DFT results

orthorhombic Pt₂AgCu₃ (space group Amm2)
functional: PET-OMAD-S (machine-learned potential)
shear modulus (Hill average): 52.77 GPa
Young's modulus (Hill average): 143.8 GPa
Poisson's ratio (Hill average): 0.362
longitudinal speed of sound in a polycrystal: 4.163 km/s
transverse speed of sound in a polycrystal: 1.935 km/s
elastic Debye temperature: 272.3 K

Al5GaAs6 (space group P31m)
functional: PET-MAD-S 1.6 (machine-learned potential)
shear modulus (Hill average): 39.58 GPa
Young's modulus (Hill average): 99.51 GPa
energy of mixing from GaAs and AlAs in the P63mc structure: 1.533 meV/atom

La3YAl8 (space group P-4m2)
functional: PET-OMAD-S (machine-learned potential)
shear modulus (Hill average): 37.18 GPa
Young's modulus (Hill average): 93.83 GPa
highest zone-centre vibration of the computed cell: 328.2 cm⁻¹
energy of mixing from YAl2 and LaAl2 in the Fd-3m structure: 11.94 meV/atom
Poisson's ratio (Hill average): 0.262
longitudinal speed of sound in a polycrystal: 4.935 km/s

monoclinic ZrSnS₄ (space group P2/m)
functional: PET-MAD-S 1.6+D3(BJ) (machine-learned potential)
shear modulus (Hill average): 21.66 GPa
Young's modulus (Hill average): 53.97 GPa
Poisson's ratio (Hill average): 0.246

tetragonal ordered Mg₀.₅Cd₀.₅GeAs₂ (space group I4̄)
functional: PET-OMat-S (machine-learned potential)
shear modulus (Hill average): 25.81 GPa
Young's modulus (Hill average): 66.09 GPa
highest zone-centre vibration of the computed cell: 277.7 cm⁻¹
energy of mixing from CdGeAs2 and MgGeAs2 in the I-42d structure: -0.903 meV/atom
Poisson's ratio (Hill average): 0.280
longitudinal speed of sound in a polycrystal: 4.263 km/s

InGaSSe (space group Cm)
functional: PET-MAD-S 1.6+D3(BJ) (machine-learned potential)
shear modulus (Hill average): 17.35 GPa
Young's modulus (Hill average): 44.15 GPa
Poisson's ratio (Hill average): 0.272

orthorhombic ordered ZnS₀.₆Se₀.₂Te₀.₂ (space group Imm2)
functional: PET-OMAD-S+D3(BJ) (machine-learned potential)
shear modulus (Hill average): 29.91 GPa
Young's modulus (Hill average): 78.89 GPa
Poisson's ratio (Hill average): 0.319
longitudinal speed of sound in a polycrystal: 4.728 km/s
transverse speed of sound in a polycrystal: 2.438 km/s
elastic Debye temperature: 295.6 K

tetragonal ordered AlP₀.₂₅As₀.₅Sb₀.₂₅ (space group P4̄2m)
functional: GFN1-xTB (tight binding)
shear modulus (Hill average): 25.37 GPa
Young's modulus (Hill average): 67.92 GPa
elastic constant C11: 93.37 GPa
elastic constant C12: 57.58 GPa
elastic constant C13: 58.67 GPa
elastic constant C33: 95.40 GPa

monoclinic ordered Mg₀.₅Cd₀.₅Se₀.₂₅Te₀.₇₅ (space group C2)
functional: PBEsol
shear modulus (Hill average): 13.20 GPa
Young's modulus (Hill average): 35.74 GPa
Poisson's ratio (Hill average): 0.354

cubic ordered LiBr₀.₇₅Cl₀.₂₅ (space group Pm3̄m)
functional: PET-MAD-S 1.6 (machine-learned potential)
shear modulus (Hill average): 19.30 GPa
Young's modulus (Hill average): 47.49 GPa
energy of mixing from LiCl and LiBr in the Fm-3m structure: 10.96 meV/atom
Poisson's ratio (Hill average): 0.230
longitudinal speed of sound in a polycrystal: 4.136 km/s
transverse speed of sound in a polycrystal: 2.449 km/s

monoclinic BiSb₃Te₆ (space group Pm)
functional: PET-MAD-S 1.6+D3(BJ) (machine-learned potential)
shear modulus (Hill average): 16.23 GPa
Young's modulus (Hill average): 40.70 GPa
lab value: BiSb3Te6 (alloy, R-3m): shear modulus 20 GPa (ultrasonic pulse-echo); Bi0.5Sb1.5Te3 (alloy, R-3m): Young's modulus 54.5 GPa (initial sample before powdering, 4 mass% excess Te, ultrasonic)

monoclinic YScTa₂O₈ (space group P2)
functional: SevenNet-0 (machine-learned potential)
shear modulus (Hill average): 53.85 GPa
Young's modulus (Hill average): 143.7 GPa
highest zone-centre vibration of the computed cell: 784.7 cm⁻¹
energy of mixing from YTaO4 and ScTaO4 in the P2/c structure: 12.40 meV/atom
Poisson's ratio (Hill average): 0.334
longitudinal speed of sound in a polycrystal: 5.621 km/s